First-principles data

compound	symmetry	case	method	remark	result	experiment
C2N2S	Pbca, No. 61	+3% biaxial strain in the (100) plane	rVV10	-	calculated smallest direct gap 3.564 eV	-
V2Zr3S3Se7	P3m1	-	rev-vdW-DF2	-	density of states within about 0.4 eV of the Fermi level 0.473 states/eV per atom; spin polarisation near the Fermi level 60.95 %; largest spin moment on one atom 1.268 μB	-
S2As2O9	P21/c, No. 14	at 1 GPa	HSE12	-	calculated band gap 6.45 eV	-
Rb6H4ClF	C2/m, No. 12	on the lattice of K6H4ClF	DFT (r2SCAN)	-	calculated band gap 3.81 eV	-
IrAlO4	I41md, No. 109	-	MACE-MPA-0 (machine-learned potential)	-	bulk modulus 185 GPa	-
SrCaZrVO6	F-43m, No. 216	-	TPSS	-	net moment 0.10 μB per atom	-
beta-NiMn	-	-0.5% biaxial strain in the (001) plane	hybrid DFT (HSE06)	-	net moment 2.50 μB per atom	-
YGe2	I41/amd	-	SCAN+rVV10	-	density of states within about 0.2 eV of the Fermi level 0.332 states/eV per atom	-
strontium carbide	C2/m, No. 12	-	hybrid DFT (HSE06)	-	density 3.184 g/cm³; mean distance to the nearest neighbour 1.751 Å; lattice constant a 7.634 Å; lattice constant b 4.100 Å; lattice constant c 7.810 Å; β of the conventional cell 107.7 °	SrC2 (I4/mmm): density 3.19 g/cm³ (pycnometry)
Zn2SbMn3O8	R-3m	-	rev-vdW-DF2	not the ground state	calculated band gap 0.00 eV	-
TiRhP	Pnma, No. 62	-	DFT-PBEsol	-	bulk modulus 228 GPa	-
WC-type molybdenum phosphide	-	-2% biaxial strain in the (11-20) plane	DFT-PBEsol	-	volume 13.8 Å³ per atom	unstrained MoP (P-6m2): volume 14.35 Å³/atom (diffraction)
GaBP2	R3m, No. 160	-	vdW-DF-C09	-	mean electron mass 0.37 electron masses	-
TaRhCu4	F-43m, No. 216	-	SevenNet-l3i5 (machine-learned potential)	-	bulk modulus 213 GPa	-
alpha-O	C2/m	-1.5% biaxial strain in the (100) plane	rVV10	-	net moment 1.00 μB per atom	-
Ta6MoW4Ni	Imm2, No. 44	-	hybrid DFT (HSE06)	-	volume 16.4 Å³ per atom	-
Fe3Ga2Si4	Cmcm, No. 63	-	hybrid DFT (HSE06)	-	energy of formation 0.10 eV per atom	-
tungsten diselenide	P-6m2, No. 187	at 4 GPa	DFT (r2SCAN)	-	mean electron mass 0.48 electron masses	-
CrMn2I6	C2/m, No. 12	+1% biaxial strain in the (001) plane	rev-vdW-DF2	-	largest spin moment on one atom 4.337 μB; energy relative to the unstrained cell 1.115 meV/atom; mean in-plane stress, positive in tension 0.565 GPa	-
ScIr2Ga	Fm-3m, No. 225	-	PET-MAD-S 1.6 (machine-learned potential)	-	longitudinal speed of sound in a polycrystal 4.888 km/s; transverse speed of sound in a polycrystal 2.643 km/s; elastic Debye temperature 355.3 K	-
NiZrO3	R-3, No. 148	-	TM	-	net moment 0.00 μB per atom	-
Sc4Au3Cu	P4/mmm, No. 123	-	DFT-PBEsol	-	density of states within about 0.2 eV of the Fermi level 0.750 states/eV per atom	-
CuNCO	P21/m, No. 11	-	evGW@r²SCAN	-	calculated smallest direct gap 5.539 eV	-
TaPt2S3Se3	Cm, No. 8	-	rev-vdW-DF2	-	density of states within about 0.2 eV of the Fermi level 0.487 states/eV per atom	-
Ni3AgCuGa3	Pmm2	at 8 GPa	DFT (r2SCAN)	-	density of states within about 0.2 eV of the Fermi level 0.443 states/eV per atom	-
ordered In0.4Ga0.6As	Imm2, No. 44	-	MACE-MPA-0 (machine-learned potential)	-	bulk modulus 56 GPa	-
Fe2Co3Mn4	C2/m, No. 12	-	DFT-PBEsol	doubtful	net moment 0.01 μB per atom	-
ordered BCl1.5I1.5	P-6, No. 174	-	mBEEF	-	mean electron mass 2.14 electron masses	-
germanium tetrabromide	I-42m, No. 121	-	HSE06+D3	-	mean electron mass 0.97 electron masses	-
GeH3BCl5PSi	P21/m	at 1 GPa	r²SCAN+rVV10	-	volume 21.3 Å³ per atom	-
AlGaSSe2	Cm, No. 8	Cm order with 57% unlike pairs	PET-OMAD-S (machine-learned potential)	-	transverse speed of sound in a polycrystal 2.340 km/s; elastic Debye temperature 268.5 K	-
Mn2B2Ge	Cmmm, No. 65	-	PET-OMat-S (machine-learned potential)	-	volume 9.5 Å³ per atom	-